{"formula": "Sn2C3", "sg": "R3m, #160", "xc": "rev-vdW-DF2", "volume [Å³/atom]": 14}
{"formula": "Hf3Zr4Sn", "sg": "Pmm2", "xc": "PBE", "volume [Å³/atom]": 23}
{"formula": "platinum(IV) selenide", "case": "two-dimensional structure, in-plane ε_xx = ε_yy = +1.2%", "xc": "HSE06", "E_vac − E_CBM [eV]": 4.3}
{"formula": "Cr4CN3", "sg": "Cmmm", "xc": "PBEsol", "calculated density [g/cm³]": 6.552, "mean NN distance [Å]": 2.004, "lattice constant a [Å]": 5.735, "b [Å]": 8.094, "cell parameter along the c axis [Å]": 2.861, "⟨d_NN⟩ (Cr site, 6-fold coordination) [Å]": 2.025}
{"formula": "spinel CuV2S4", "case": "at 6 GPa", "xc": "HSEsol", "maximum local spin moment [μB]": 1.529}
{"formula": "RhCo2Ni", "sg": "P3m1, #156", "xc": "PBE", "lattice constant a [Å]": 2.591, "cell parameter along the c axis [Å]": 8.202, "calculated density [g/cm³]": 9.733, "mean NN distance [Å]": 2.491}
{"formula": "CsRbI2", "sg": "P4/mmm", "xc": "AM05", "volume [Å³/atom]": 47}
{"formula": "SnCdS2", "sg": "P4/mmm, #123", "xc": "PBE", "remark": "without LO-TO splitting", "ω_max(Γ) [cm⁻¹]": 184}
{"formula": "OsSb2", "sg": "Pnnm", "case": "-2% uniaxial strain along [100]", "xc": "r2SCAN", "lattice constant a [Å]": 5.847, "b [Å]": 6.756, "cell parameter along the c axis [Å]": 3.268, "calculated density [g/cm³]": 11.16, "mean NN distance [Å]": 2.639, "d_min(Sb–first shell) [Å]": 2.639, "measured": "OsSb2 (Pnnm): a = 5.938, b = 6.696, c = 3.204 Å (298 K, diffraction, on the paper's own axes); unstrained OsSb2 (loellingite, Pnnm): density 11.31 g/cm³"}
{"formula": "ordered SnZnS1.5Se0.5", "sg": "P3m1, #156", "xc": "PBEsol", "volume [Å³/atom]": 26}
{"formula": "AgCu2Sb2", "sg": "P-3m1, #164", "case": "at 2 GPa", "xc": "PBE", "lattice constant a [Å]": 3.182, "cell parameter along the c axis [Å]": 22.03, "calculated density [g/cm³]": 8.229, "mean NN distance [Å]": 2.731, "⟨d_NN⟩ (Cu site, 12-fold coordination) [Å]": 2.975}
{"formula": "zinc-blende gallium mononitride", "sg": "F-43m, #216", "xc": "PBE+D3(BJ)", "volume [Å³/atom]": 12, "measured": "GaN (P63mc): volume 11.52 Å³/atom (diffraction)"}
{"formula": "Nb3MoCrN5", "sg": "P3m1", "xc": "PBEsol", "lattice constant a [Å]": 2.883, "cell parameter along the c axis [Å]": 13.88, "calculated density [g/cm³]": 8.253, "mean NN distance [Å]": 2.154, "d_min(Cr–first shell) [Å]": 2.088, "distance from chromium to the furthest atom in its first coordination sphere [Å]": 2.088}
{"formula": "CdSe", "case": "sheet", "xc": "HSE03", "computed E_g [eV]": 1.0}
{"formula": "ZrTiI8", "sg": "P2", "xc": "MS2", "m_e* [m_0]": 2.82}
{"formula": "La2Y2Si3", "sg": "P-6m2, #187", "xc": "LDA (VWN)", "electronic DOS in a window of about ±0.2 eV centered on the Fermi energy [states/eV per atom]": 1.057}